- Bi2Ru3Ti2 [R3m, no. 160], constrained to the Ti2Ru3Sb2 lattice: HSE06 (remark: without LO-TO splitting) top zone-centre optical mode 286 cm⁻¹
- RhNa2O2F [P-3m1, no. 164]: SOGGA11 bulk modulus B 86 GPa
- HgZnMgO3 [P2/m, no. 10]: CAM-B3LYP+SOC calculated energy band gap 4.99 eV
- SrRbCO3F [P-6m2, no. 187]: PBEsol V/N 16.4 Å³/atom [experiment: volume = 16.65 Å³/atom (293 K, diffraction)]
- GaSrN [P4/nmm, no. 129], uniaxial [100] strain of -3%, laterally clamped: HSE06 min. optical phonon freq. at Γ (imag. as negative) 60.96 cm⁻¹
- Ga3Fe2Mn [Cmmm, no. 65]: r2SCAN min. optical phonon freq. at Γ (imag. as negative) 86.24 cm⁻¹
- Sn3TiS2Se3 [P3m1]: rVV10 min. optical phonon freq. at Γ (imag. as negative) 18.36 cm⁻¹
- MoNb4 [P-1, no. 2]: HSE12s DOS near E_F (about ±0.4 eV) 0.941 states/eV per atom
- HgCu2GeS2Se2 [C2, no. 5]: HSE06 V/N 21.8 Å³/atom
- anticotunnite Li2S: PET-OMat-S (machine-learned potential) V/N 14.4 Å³/atom [experiment: Li2S (Fm-3m): volume = 15.62 Å³/atom (diffraction)]
- SrOCl [C2/m, no. 12]: rVV10 V/N 20.7 Å³/atom
- Zr2TeSe3Cl4 [Cm, no. 8]: r2SCAN+D3(BJ) harmonic mean of the directional hole effective masses 1.075 m_e, highest Γ-point phonon frequency of the simulation cell 313.4 cm⁻¹, ΔH_mix relative to ZrSe2Cl2 (C2/m) and ZrTe2Cl2 (C2/m) -8.373 meV atom⁻¹
- Cd2MgSe3 [Cmc2_1, no. 36], +2% isotropic strain within the (001) plane: PET-OMAD-S (machine-learned potential) (remark: without LO-TO splitting) top zone-centre optical mode 261 cm⁻¹
- ZrSnCl6 [R-3, no. 148], uniaxially strained by -0.8% along [0001]: HSE06 calculated min. direct gap 3.353 eV, strain energy 0.115 meV atom⁻¹, σ_uniaxial (tensile > 0) -0.170 GPa
- AuZr3 [P4/mmm, no. 123], constrained to the Nb3Au lattice: LDA+SOC DOS near E_F (about ±0.2 eV) 1.098 states/eV per atom, average band velocity magnitude at E_F 3.417 10⁵ m/s
- InRhHf4 [P4/mmm, no. 123], -1.2% isotropic strain within the (001) plane: PBEsol min. optical phonon freq. at Γ (imag. as negative) 57.10 cm⁻¹